Compound & Space group & experiment & Functional & Volume [Å³ per atom] \\
\hline
Pt2MnSi & Cmcm & - & r2SCAN & 14.9 \\
Nb2CS MAX phase & - & - & r2SCAN & 13.8 \\
tricalcium aluminate (Ca3Al2O6) & I4/mmm & Ca3Al2O6 (Pm-3m): volume 13.43 Å³/atom (diffraction) & HSE06 & 11.5 \\
RbTlTiO3 & Pnma & - & r2SCAN+rVV10 & 19.5 \\
Cu2ZrTe2Se & C2/m & - & HSE06 & 24.4 \\
AgCr(SO4)2 & C2/m & - & r2SCAN+U & 12.5 \\
TlTiTaO5 (thallium titanium tantalum oxide) & Pnma & - & r2SCANh & 14.4 \\
calcium tellurite (CaTeO3) & P21 & volume 17.48 Å³/atom (diffraction) & HSE06 & 17.7 \\
In3PTe2Se & Pmn21 & - & r2SCAN+rVV10 & 31.1 \\
ScZrN2 (scandium zirconium nitride) & P4/mmm & - & r2SCAN & 11.7 \\
Cu2MgSiSe3S & Cm & - & r2SCAN+rVV10 & 20.8 \\
intermetallic GdCo2 & Fd-3m & - & r2SCAN & 15.6 \\